hexagonal YZnAl(10-10) surface in P63/mmc, outermost layer a half-occupied layer of Y, subsurface ZnAl
functional: DFT-r2SCAN
work function: 2.9 eV

orthorhombic Y4C5(100) surface in Pbam, outermost layer Y, subsurface C
functional: DFT-r2SCAN
work function: 3.4 eV

rhombohedral La3Pt4(10-11) surface in R-3, outermost layer a half-occupied layer of Pt, subsurface Pt and La
functional: DFT-r2SCAN
work function: 3.1 eV

orthorhombic Y5Rh2In4(110) surface in Pbam, outermost layer In, subsurface Y
functional: DFT-r2SCAN
work function: 3.3 eV

1T-VSe2(0001) surface in P-3m1, outermost layer Se, subsurface V
functional: r²SCAN+rVV10
work function: 5.4 eV
measured: VSe2 (P-3m1): work function 5 eV (film, 1 layer, 300 K, synchrotron photoemission)

orthorhombic Ba2LaGeSe5(100) surface in Cmc21, outermost layer Ba2LaGeSe5, subsurface Ba2LaGeSe5
functional: r²SCAN+rVV10
work function: 4.3 eV

tetragonal LaPd4Pt2(101) surface in I4/mmm, outermost layer a half-occupied layer of La, subsurface Pt
functional: DFT-r2SCAN
work function: 3.7 eV

tetragonal ZrTaSb(101) surface in I4/mmm, outermost layer Sb, subsurface Ta
functional: DFT-r2SCAN
work function: 4.5 eV